Relaxed structures from a DFT study of Al on Pb's site in PbZrO3 (Pbam)

They can include metastable forms and reference structures, such as a clean host or a free molecule. Learned potentials proposed many of the starting structures, and made any amorphous part.

A periodic cell (1 Al, 48 O, 15 Pb and 16 Zr atoms, charge -1), relaxed in r2SCAN with forces of up to 0.24 eV/Å left:
80
Lattice="-5.9157 0 8.2202 5.9157 0 8.2202 0 11.8259 0" pbc="T T T"
O -0.049 3.01 1.609
O -0.264 9.164 1.978
Zr -1.388 7.388 2.058
Zr 1.417 4.278 2.217
O 0.137 5.994 2.314
O 0.319 0.436 2.633
Al 0.419 1.452 4.107
O -1.36 1.849 4.108
O 1.185 3.057 4.106
Pb -1.876 4.462 4.101
Pb 1.618 7.026 4.102
O -1.714 7.755 4.107
O 1.328 10.098 4.107
Pb -1.143 10.227 4.109
O 0.319 0.435 5.581
O -2.825 5.816 5.943
O 0.141 5.995 5.898
Zr 1.416 4.281 5.997
O 3.18 11.666 6.049
Zr 4.387 1.477 6.128
Zr 1.59 10.393 6.106
O -2.771 11.682 6.097
Zr -1.576 1.51 6.25
O 3.087 5.806 6.213
Zr -1.384 7.386 6.158
O -0.267 9.167 6.235
Zr -4.337 10.366 6.218
O -3.21 8.645 6.328
O -2.937 2.953 6.401
O 3.028 2.973 6.415
O 2.776 8.753 6.389
O -0.05 3.011 6.604
Pb 4.107 4.483 8.11
O -1.168 1.041 8.232
O 4.746 1.039 8.202
Pb -4.724 1.688 8.243
Pb 1.192 1.686 8.188
O 1.669 4.646 8.173
O -1.628 7.254 8.176
Pb 1.788 7.307 8.151
Pb 4.659 10.309 8.178
O 1.153 10.659 8.178
Pb -1.809 4.478 8.324
O -4.25 4.648 8.258
O 4.286 7.247 8.256
Pb -4.131 7.286 8.306
Pb -1.253 10.31 8.262
O -4.763 10.66 8.256
O 0.079 2.905 10.003
O -2.884 2.979 10.016
O 2.982 2.954 10.036
O -3.137 8.756 10.05
O 2.716 8.655 10.088
Zr 4.34 1.51 10.184
Zr 1.393 4.487 10.24
O -2.847 5.823 10.211
O -0.203 9.087 10.17
Zr 1.579 10.364 10.22
Zr -1.528 1.475 10.307
O 0.106 6.05 10.265
Zr -1.414 7.434 10.262
Zr -4.325 10.392 10.329
O 3.142 11.686 10.34
O -2.739 11.669 10.382
O 3.086 5.818 10.483
O 0.139 0.07 10.679
Pb 1.186 1.511 12.323
O -1.272 1.778 12.327
O 1.662 4.176 12.326
Pb -1.847 4.75 12.332
O -1.647 7.308 12.327
O 1.459 10.013 12.327
Pb -1.086 10.454 12.332
Pb 1.785 7.597 12.353
O 0.141 0.071 13.974
Zr 1.394 4.488 14.411
O 0.121 6.065 14.386
Zr -1.416 7.434 14.394
O -0.208 9.09 14.479
O 0.076 2.908 14.651

A periodic cell (1 Al, 96 O, 31 Pb and 32 Zr atoms, charge -1), relaxed in r2SCAN:
160
Lattice="0 11.8259 -8.2202 0 -11.8259 -8.2202 -11.8314 0 -8.2202" pbc="T T T"
Zr -10.272 -1.418 -22.587
O -11.53 0.399 -22.022
O -10.515 -1.841 -20.55
Al -11.416 1.424 -20.549
O -10.661 3.037 -20.55
O -11.53 0.399 -19.077
O -5.807 0.072 -18.869
Zr -10.412 4.255 -18.68
O -11.741 5.915 -18.748
O -11.792 -5.829 -18.649
O -8.677 -0.155 -18.592
Zr -10.429 -7.369 -18.474
Zr -10.271 -1.42 -18.511
Zr -7.441 1.458 -18.534
O -8.77 5.789 -18.472
O -9.137 -3.093 -18.285
O -6.155 -2.752 -18.329
O -8.783 2.986 -18.254
O -11.732 -8.955 -18.216
O -5.775 2.889 -18.215
Pb -7.77 4.488 -16.589
O -7.628 -4.667 -16.482
Pb -7.17 -1.502 -16.464
O -10.696 -1.123 -16.469
Pb -4.726 1.572 -16.479
O -10.156 4.662 -16.467
Pb -10.048 7.342 -16.513
Pb -10.631 -10.217 -16.449
O -10.157 -7.164 -16.413
Pb -10.047 -4.493 -16.353
O -4.735 -1.195 -16.443
O -1.182 1.026 -16.439
O -7.084 1.118 -16.447
Pb -10.631 1.609 -16.432
O -7.631 7.155 -16.399
O -10.697 10.702 -16.41
Pb -7.77 -7.338 -16.292
O -9.029 -3.079 -14.675
O -11.728 2.869 -14.663
O -2.853 3.021 -14.675
O -8.779 -8.835 -14.624
O -3.2 -3.148 -14.603
O -5.738 2.834 -14.621
O -8.754 3.045 -14.582
O -9.134 8.735 -14.598
O -6.12 -2.785 -14.546
O -0.304 -2.638 -14.511
Zr -1.587 1.481 -14.46
Zr -4.486 -7.356 -14.39
O -8.78 -6.026 -14.414
O -5.816 -5.811 -14.355
Zr -7.337 -4.412 -14.394
Zr -10.269 -1.482 -14.378
Zr -4.376 -1.473 -14.392
Zr -7.46 1.502 -14.411
Zr -10.428 4.458 -14.407
Zr -4.525 4.478 -14.394
Zr -7.351 7.397 -14.367
Zr -7.44 -10.368 -14.346
O -2.848 -0.1 -14.286
O -8.678 11.673 -14.291
Zr -10.411 -7.571 -14.199
O -8.813 -0.037 -14.25
O -11.794 5.996 -14.233
O -5.867 5.995 -14.212
O -11.742 -5.911 -14.134
O -2.877 5.843 -14.055
O -8.856 5.893 -14.061
O -2.886 -5.92 -14.009
O -11.792 0.045 -14.029
O -5.88 0.012 -13.97
Pb -4.734 -10.368 -12.331
O -7.188 -10.004 -12.33
O -4.238 -7.701 -12.329
Pb -1.798 -7.338 -12.331
Pb -7.755 -7.119 -12.328
Pb -10.225 -4.876 -12.332
O -7.596 -4.482 -12.33
Pb -4.126 -4.4 -12.322
O -1.637 -4.011 -12.329
O -4.517 -1.832 -12.33
O -10.473 -1.68 -12.329
Pb -1.19 -1.617 -12.328
Pb -7.049 -1.368 -12.329
Pb -10.654 1.406 -12.331
Pb -4.795 1.51 -12.331
O -7.231 1.82 -12.33
O -1.366 1.827 -12.33
O -10.222 4.1 -12.33
O -4.281 4.105 -12.33
Pb -7.799 4.418 -12.332
Pb -1.851 4.469 -12.33
Pb -10.056 7.436 -12.326
Pb -4.098 7.476 -12.327
O -7.615 7.785 -12.33
O -4.564 9.979 -12.33
Pb -7.076 10.344 -12.326
O -2.884 -5.921 -10.651
O -5.88 0.012 -10.689
O -11.791 0.047 -10.63
O -2.876 5.843 -10.604
O -8.854 5.891 -10.599
O -2.847 -0.101 -10.374
O -8.812 -0.039 -10.409
O -5.865 5.998 -10.449
Zr -1.542 -10.362 -10.287
Zr -4.487 -7.357 -10.268
O -5.811 -5.806 -10.304
Zr -7.338 -4.411 -10.265
Zr -1.419 -4.417 -10.256
Zr -10.27 -1.481 -10.281
Zr -4.377 -1.472 -10.267
Zr -4.526 4.478 -10.265
Zr -7.353 7.397 -10.292
Zr -1.391 7.358 -10.286
Zr -4.371 10.352 -10.274
Zr -7.46 1.501 -10.249
Zr -1.588 1.481 -10.2
O -3.204 -3.152 -10.061
O -6.121 -2.785 -10.114
O -0.306 -2.637 -10.148
O -8.758 3.042 -10.074
O -3.163 8.677 -10.108
O -0.18 9.019 -10.09
O -2.82 -8.778 -9.968
O -9.033 -3.083 -9.984
O -5.742 2.836 -10.037
O -2.855 3.02 -9.985
O -0.039 2.984 -9.792
Pb -1.24 10.296 -8.286
Pb -1.691 -7.455 -8.19
O -4.157 -7.009 -8.21
O -1.722 -4.689 -8.212
Pb -4.198 -4.41 -8.221
Pb -7.17 -1.501 -8.194
Pb -1.239 -1.529 -8.152
O -4.734 -1.195 -8.217
O -1.183 1.026 -8.22
O -7.083 1.118 -8.212
Pb -4.725 1.573 -8.181
Pb -1.692 4.372 -8.249
O -4.157 4.815 -8.229
O -1.721 7.136 -8.228
Pb -4.196 7.416 -8.217
O -0.038 -8.843 -6.647
O -2.816 3.05 -6.468
O -0.177 -2.808 -6.35
O -5.772 2.887 -6.444
O -3.158 -3.145 -6.333
O -6.152 -2.755 -6.333
Zr -1.392 -4.467 -6.153
Zr -4.371 -1.474 -6.165
Zr -1.542 1.464 -6.152
Zr -1.42 7.409 -6.181
O -2.904 -0.057 -6.014
O -5.808 0.071 -5.79
O -1.635 -4.106 -4.11
Pb -1.107 -1.488 -4.109
O -1.355 1.822 -4.109
O -2.903 -0.058 -2.204

A periodic cell (1 Al, 48 O, 15 Pb and 16 Zr atoms, charge -1), relaxed in HSE06:
80
Lattice="-5.9157 0 8.2202 5.9157 0 8.2202 0 11.8259 0" pbc="T T T"
O -0.038 2.998 1.623
O -0.248 9.146 1.987
Zr -1.382 7.375 2.063
Zr 1.403 4.274 2.215
O 0.14 5.988 2.314
O 0.293 0.417 2.631
Al 0.407 1.45 4.107
O -1.378 1.838 4.108
O 1.167 3.074 4.106
Pb -1.917 4.453 4.1
Pb 1.622 6.985 4.103
O -1.702 7.725 4.106
O 1.349 10.108 4.107
Pb -1.092 10.213 4.109
O 0.293 0.416 5.583
O 0.142 5.987 5.895
Zr 1.4 4.276 6.001
O -2.831 5.822 5.978
Zr 4.378 1.473 6.13
Zr 1.606 10.396 6.104
O -2.792 11.701 6.112
O 3.166 11.678 6.06
Zr -1.591 1.51 6.248
O 3.082 5.825 6.238
Zr -1.378 7.373 6.154
O -0.25 9.149 6.224
Zr -4.328 10.375 6.217
O -3.194 8.665 6.307
O -2.928 2.962 6.367
O 3.038 2.987 6.374
O 2.788 8.766 6.401
O -0.04 2.998 6.591
Pb 4.055 4.482 8.088
Pb 1.837 7.347 8.144
O -1.169 1.073 8.237
O 4.746 1.072 8.197
Pb -4.765 1.714 8.227
Pb 1.152 1.714 8.205
O 1.668 4.593 8.17
O -1.619 7.29 8.173
Pb 4.706 10.285 8.179
O 1.158 10.623 8.178
Pb -1.858 4.474 8.346
O -4.25 4.597 8.261
Pb -4.081 7.317 8.32
O 4.294 7.283 8.259
Pb -1.207 10.285 8.262
O -4.758 10.625 8.256
O 0.092 2.893 10.03
O -3.126 8.768 10.039
O -2.875 2.992 10.056
O 2.99 2.963 10.071
O 2.73 8.674 10.104
Zr 4.326 1.509 10.186
Zr 1.389 4.494 10.236
O -2.853 5.843 10.183
O -0.194 9.075 10.174
Zr 1.588 10.374 10.223
Zr -1.538 1.47 10.305
O 0.082 6.026 10.255
Zr -1.4 7.429 10.267
Zr -4.309 10.394 10.33
O 3.121 11.704 10.323
O 3.082 5.823 10.446
O -2.753 11.682 10.372
O 0.131 0.061 10.668
Pb 1.142 1.517 12.323
O -1.274 1.737 12.327
O 1.656 4.221 12.325
Pb -1.886 4.761 12.334
O -1.643 7.298 12.327
O 1.454 10.028 12.327
Pb -1.046 10.466 12.334
Pb 1.816 7.636 12.357
O 0.133 0.061 13.983
Zr 1.389 4.494 14.414
O 0.097 6.04 14.395
Zr -1.403 7.428 14.389
O -0.198 9.078 14.472
O 0.091 2.896 14.624

A periodic cell (1 Al, 48 O, 15 Pb and 16 Zr atoms, charge -1), relaxed in DD-RSH-CAM:
80
Lattice="-5.9157 0 8.2202 5.9157 0 8.2202 0 11.8259 0" pbc="T T T"
O -0.02 2.952 1.67
O -0.228 9.108 2.011
Zr -1.368 7.331 2.081
Zr 1.378 4.245 2.208
O 0.133 5.948 2.299
O 0.215 0.389 2.655
Al 0.379 1.44 4.107
O -1.368 1.853 4.108
O 1.128 3.065 4.106
Pb -1.909 4.165 4.098
Pb 1.641 6.933 4.115
O -1.722 7.617 4.102
O 1.333 10.12 4.108
Pb -1.042 10.213 4.121
O 0.216 0.386 5.557
O 0.129 5.941 5.896
Zr 1.363 4.251 6.016
O 3.099 11.746 6.027
Zr 4.369 1.462 6.128
O -2.867 3.014 6.144
Zr -1.37 7.328 6.142
Zr 1.629 10.396 6.1
O -2.842 11.75 6.125
O 3.136 3.096 6.193
O -3.155 8.729 6.204
O -0.236 9.119 6.188
Zr -4.33 10.409 6.222
Zr -1.595 1.487 6.262
O -2.904 5.904 6.255
O 3.033 5.881 6.344
O 2.83 8.802 6.379
O -0.024 2.946 6.549
Pb 4.023 4.534 8.018
O 4.698 1.226 8.175
Pb -4.804 1.819 8.17
O 1.671 4.317 8.16
O -1.561 7.497 8.171
Pb 1.922 7.479 8.216
Pb -1.149 10.092 8.223
Pb 4.772 10.107 8.215
O 1.178 10.52 8.168
O -1.218 1.225 8.256
Pb 1.107 1.806 8.262
O -4.254 4.325 8.264
Pb -4.004 7.385 8.344
O 4.35 7.461 8.256
O -4.735 10.537 8.264
Pb -1.886 4.502 8.429
O -2.929 5.934 10.009
O 0.167 2.846 10.116
O -3.088 8.8 10.073
Zr 4.325 1.487 10.169
O -2.786 3.093 10.205
Zr 1.413 4.528 10.242
O -0.022 5.92 10.182
O 3.006 5.902 10.154
O 2.766 8.734 10.151
O -0.156 9.023 10.172
Zr 1.582 10.413 10.224
Zr -1.55 1.457 10.305
O 3.052 3.016 10.293
Zr -1.386 7.417 10.296
Zr -4.289 10.396 10.336
O 3.071 11.754 10.304
O -2.825 11.75 10.405
O 0.083 0.032 10.637
Pb 1.1 1.611 12.325
O -1.25 1.694 12.325
O 1.649 4.361 12.322
O -1.647 7.256 12.325
O 1.418 10.058 12.322
Pb -1.023 10.511 12.34
Pb -1.879 4.594 12.402
Pb 1.843 7.749 12.395
O 0.087 0.031 14.006
Zr 1.418 4.531 14.408
Zr -1.398 7.421 14.366
O 0.166 2.849 14.53
O 0.006 5.948 14.458
O -0.164 9.036 14.459

A periodic cell (48 O, 16 Pb and 16 Zr atoms), relaxed in DD-RSH-CAM with forces of up to 0.14 eV/Å left:
80
Lattice="-5.9157 0 8.2202 5.9157 0 8.2202 0 11.8259 0" pbc="T T T"
O 0.231 2.811 2
O 0.03 5.927 2.003
O -0.207 8.986 1.983
Zr 1.394 4.475 2.083
Zr -1.413 7.321 2.084
O 0.016 11.816 2.391
Pb 1.089 1.485 4.125
O -1.269 1.752 4.107
Pb -1.824 4.074 4.123
O 1.738 4.381 4.108
O -1.724 7.424 4.105
Pb 1.8 7.737 4.142
O 1.326 10.042 4.109
Pb -1.087 10.308 4.169
O 0.013 11.81 5.808
O -2.756 3.053 6.079
Zr 1.397 4.496 6.141
O -3.162 8.748 6.111
O 2.742 8.721 6.133
O -2.94 11.813 6.073
O 2.97 11.808 6.08
Zr -1.536 1.429 6.188
Zr 4.384 1.402 6.19
O 0.233 2.803 6.206
O 3.208 3.09 6.164
O 0.018 5.921 6.184
Zr -1.426 7.309 6.155
O -0.225 9.009 6.198
Zr -4.359 10.398 6.19
Zr 1.553 10.39 6.192
O -2.975 5.927 6.392
O 2.976 5.875 6.461
Pb 4.051 4.408 8.096
O -1.225 1.453 8.219
O 4.7 1.452 8.22
Pb -4.753 1.829 8.215
Pb 1.164 1.828 8.226
O -4.253 4.169 8.224
O 1.662 4.162 8.204
O -1.656 7.642 8.217
O 4.267 7.641 8.216
Pb -1.141 9.993 8.218
Pb 4.77 9.987 8.24
O -4.678 10.349 8.218
O 1.231 10.346 8.22
Pb -4.042 7.426 8.324
Pb 1.879 7.442 8.299
Pb -1.841 4.391 8.405
O -2.954 5.897 9.937
O 2.94 5.928 9.964
O 0.217 2.822 10.202
O -0.031 5.872 10.174
O -0.208 8.982 10.215
Zr -1.522 1.393 10.261
Zr 4.381 1.421 10.256
O -2.701 3.107 10.261
O 3.164 3.064 10.335
Zr 1.44 4.485 10.286
Zr -1.399 7.339 10.307
O -3.19 8.704 10.272
O 2.739 8.729 10.26
Zr -4.379 10.41 10.262
Zr 1.554 10.41 10.263
O 2.975 11.814 10.345
O -2.948 11.811 10.354
O 0 11.81 10.61
O -1.307 1.757 12.33
O 1.696 4.41 12.324
O -1.731 7.398 12.327
O 1.315 10.057 12.323
Pb 1.105 1.554 12.374
Pb -1.796 4.086 12.359
Pb 1.823 7.73 12.386
Pb -1.063 10.319 12.358
O 0.007 11.814 14.025
O 0.231 2.803 14.424
Zr 1.445 4.507 14.381
Zr -1.414 7.329 14.366
O -0.211 8.994 14.413
O -0.031 5.875 14.452
